| Crystal | Symmetry | System | Theory | Remark | Result | experimental value |
|---|---|---|---|---|---|---|
| Ba2MnB2O6 | C2/m | ferromagnetic (010) planes stacked antiferromagnetically | DFT-PBEsol | - | max. atomic spin moment ms 4.108 μB; total energy relative to the ferromagnetically initialized calculation -8.72 meV per Mn atom | - |
| LiHTe | Pmc21 | - | LAK | - | theoretical band gap 2.34 eV | - |
| NbPd5Si | P4/mmm | - | DFT (LDA) | doubtful: it includes the strain energy of another functional's geometry | E_f -0.53 eV per atom | - |
| intermetallic HfIr8 | I4/mmm | - | MACE-MPA-0 (machine-learned potential) | - | lowest Γ-point phonon frequency excluding acoustic modes (imaginary reported as negative) 91.52 1/cm | - |
| nickel silicide (Ni7Si) | Fm-3m | - | SOGGA | - | total magnetic moment per atom 0.30 Bohr magnetons per atom | - |
| W4S3Se5 | Pm | biaxially strained by -1.6% in the (001) plane | GFN1-xTB (tight binding) | doubtful: it relaxed to a cell whose proportions differ from the given one's by over 8% | reciprocal of the direction-averaged inverse hole effective mass 0.834 m_e; E_strained − E_unstrained 6.413 meV atom⁻¹; avg. in-plane stress (+ = tension) -3.661 GPa | - |
| Ga2SbBi | P-4m2 | - | DFT (LDA) | - | V/N 29.0 Å^3/atom | - |
| intermetallic Co2NiAl | Fm-3m | - | WC | - | near-Fermi-level density of states (DOS, window half-width ≈ 0.2 eV) 0.969 states/eV per atom; Fermi-surface average of vF 2.157 10⁵ m/s; spin polarization near the Fermi level -50.94 %; max. atomic spin moment ms 0.969 μB | - |
| strontium calcium oxide (SrCaO4) | C2/m | - | evGW0@PBEsol | - | theoretical Eg (direct) 5.575 eV | - |
| B5PAs3Sb | R3m | - | DFT-PBEsol | - | E_f 0.04 eV per atom | - |
| CuInSnTeSe3 | P1 | +2.4% [010] uniaxial strain | DFT-r2SCAN | - | E_strained − E_unstrained 1.355 meV atom⁻¹; uniaxial stress σ (positive in tension) 0.683 GPa | - |
| α-lithium nitride | - | biaxially strained by -1% in the (0001) plane | DFT-r2SCAN | - | ε(0) 9.6 | unstrained Li3N (P6/mmm): static permittivity 6 (along c, infrared reflectivity) |
| NpSe2 (neptunium diselenide) | P4/nmm | - | WC | - | theoretical band gap 0.00 eV | - |
| intermetallic Lu4FeZn3 | P4/mmm | - | DFT-PBEsol | - | elastic stiffness constant C33 103.0 GPa; elastic stiffness constant C44 54.30 GPa; polycrystalline Poisson's ratio ν (Hill average) 0.298; polycrystalline P-wave velocity 3.600 km/s; transverse wave speed cT in a polycrystalline solid 1.932 km/s; Debye temperature from elastic constants 240.0 K | - |
| K3RhClF5 | Cm | - | r2SCAN+SOC | - | E_f -2.43 eV per atom | - |
| K5AgO2Te | P4/mmm | - | DFT-r2SCAN | - | V/N 29.9 Å^3/atom | - |
| intermetallic Ti2Co3Ga | R-3m | - | MACE-MPA-0 (machine-learned potential) | - | bulk modulus K 180 GPa | - |
| intermetallic LaAuGa6 | P4/mmm | biaxially strained by -3% in the (001) plane | DFT-r2SCAN | - | theoretical band gap 0.00 eV | - |
| Ni7Al | I4/mmm | - | EAM (force field) | - | Hill shear modulus 64.66 GPa; VRH-averaged elastic modulus E 169.3 GPa; elastic stiffness constant C11 203.4 GPa; elastic stiffness constant C12 123.6 GPa; elastic stiffness constant C13 123.1 GPa; elastic stiffness constant C33 188.2 GPa | - |
| intermetallic UZnGa | P63/mmc | - | PBEsol+D3(BJ)-ATM | - | V/N 17.0 Å^3/atom | - |
| Ge2H6Zn | P21/c | - | DFT-HSE06 | - | theoretical Eg (direct) 3.637 eV | - |
| cesium lithium rhodium oxide (Cs2Li2RhO4) | Immm | - | mTASK | - | max. atomic spin moment ms 0.640 μB | - |
| lithium silver chromium oxide (LiAgCrO4) | I-4 | +3.6% [001] uniaxial strain | DFT (LDA) | - | V/N 13.6 Å^3/atom | - |
| gallium antimonide (Ga3Sb2) | R-3m | - | DFT-HSE06 | - | near-Fermi-level density of states (DOS, window half-width ≈ 0.2 eV) 0.424 states/eV per atom | - |